Cs2(UO2)2(SO4)3 (P-421m): theory against experiment

Volume
- calculated, r2SCAN meta-GGA: 16.71 Å³/atom
- lab: 16.30 Å³/atom (150 K, diffraction)

Density
- calculated, r2SCAN meta-GGA: 4.73 g/cm³
- lab: 4.8 g/cm³ (X-ray density)
- lab: 4.74 g/cm³ (experimental density)